DFT results

PET-OMat-S (machine-learned potential) predicts that monoclinic Zr<sub>4</sub>FePdP<sub>2</sub> (Pm) has a cell volume per atom of 17.6 Å^3/atom.
r2SCAN gives orthorhombic ordered Mg<sub>0.5</sub>Hg<sub>0.5</sub>Te (Pmn2<sub>1</sub>) (-0.75% [010] uniaxial strain) a cell volume per atom of 34.5 Å^3/atom.
PBEsol gives rhombohedral NaNCO (R3m) a cell volume per atom of 14.2 Å^3/atom. Experimentally, it has a volume of 13.93 Å³/atom (diffraction).
r²SCAN+D3(BJ) predicts that trigonal KIrS<sub>2</sub> (P-3m1) has a cell volume per atom of 20.0 Å^3/atom.